CaRu₄Ge₄Sb₂ in I4̄2m, No. 121 (NM calculation) was studied in r²SCAN, where its average volume per atom equals 18.6 Å³/atom.

Within r2SCAN+rVV10, KBrF2 in P4/mmm is found to have an average volume per atom of 20.6 Å³/atom.

Within r2SCAN+rVV10, the cesium mercury oxide Cs₂HgO₂ in I4/mmm, No. 139 is found to have an average volume per atom of 27.4 Å³/atom. Experimentally, it has a volume of 27.46 Å³/atom (diffraction).

colquiriite LiCaAlF₆ was studied in PBE0, where its average volume per atom equals 11.7 Å³/atom. As measured, LiCaAlF6 (P-31c) has a volume of 11.63 Å³/atom (diffraction).

Within r2SCAN+rVV10, CdSO4 in Cmcm is found to have an average volume per atom of 12.8 Å³/atom. Experimentally, CdSO4 (Pmn21) has a volume of 12.12 Å³/atom (diffraction).

Within r²SCAN, the barium gadolinium cobalt oxide BaGdCo₂O₅ in P4/mmm, No. 123 is found to have an average volume per atom of 12.7 Å³/atom.

Within r²SCAN, Na3OCl in R-3 is found to have an average volume per atom of 19.8 Å³/atom. Measurements on Na3OCl (Pm-3m) find a volume of 18.18 Å³/atom (diffraction).

half-Heusler LiMgSb was studied in HSEsol, where its average volume per atom equals 23.8 Å³/atom.

the magnesium hafnium platinum antimonide MgHfPt₂Sb₂ in I4̄2d, No. 122 was studied in r²SCAN, where its average volume per atom equals 21.2 Å³/atom.

MgZnTcO4 in Imm2 was studied in r²SCAN, where its average volume per atom equals 10.8 Å³/atom.

Within HSE06, the rubidium thallium lutetium fluoride Rb₂TlLuF₆ in P2₁, No. 4 is found to have an average volume per atom of 20.6 Å³/atom.

ZrMnRh2 in Fm-3m (no spin) was studied in r²SCAN, where its average volume per atom equals 15.1 Å³/atom.

the vanadium nickel silicide VNiSi in Pnma, No. 62 was studied in r²SCAN, where its average volume per atom equals 12.2 Å³/atom.

K2NpO4 in I4/mmm was studied in r²SCAN, where its average volume per atom equals 17.4 Å³/atom.

the potassium iron oxide K₂Fe₄O₇ in P3̄1m, No. 162 was studied in r²SCAN, where its average volume per atom equals 12.3 Å³/atom.

Within r²SCAN, Li₂CO₃ in Cmc2₁, No. 36 is found to have an average volume per atom of 9.4 Å³/atom. Experiment gives Li2CO3 (C2/c) a volume of 9.74 Å³/atom (diffraction).

Within r²SCAN, γ-Ga in Cmcm is found to have an average volume per atom of 18.2 Å³/atom. In experiments on Ga (Cmcm), the volume is 18.63 Å³/atom (220 K, diffraction).

Within PBE, the sodium tungsten oxide NaW₂O₆ in P4/mmm, No. 123 is found to have an average volume per atom of 12.8 Å³/atom.

Within PBE, TaMnSi in P-62m (no spin) is found to have an average volume per atom of 13.7 Å³/atom.

Within r²SCAN, the cesium gold fluoride CsAuF₄ in I4/mcm, No. 140 is found to have an average volume per atom of 21.6 Å³/atom.

Within r2SCAN+rVV10, Hf₄B₄Bi₃ in P3m1, No. 156 (NM calculation) is found to have an average volume per atom of 17.1 Å³/atom.

Within r2SCAN+U, the potassium cobalt oxide KCoO₂ in P3₁21, No. 152 is found to have an average volume per atom of 15.5 Å³/atom. Measurements on KCoO2 (P4/nmm) find a volume of 14.36 Å³/atom (diffraction).

Within PBE0, the potassium fluoride KF₂ in I4/mcm, No. 140 is found to have an average volume per atom of 17.1 Å³/atom.

Sc₂Pt₂In intermetallic in P3m1, No. 156 was studied in r²SCAN, where its average volume per atom equals 20.1 Å³/atom.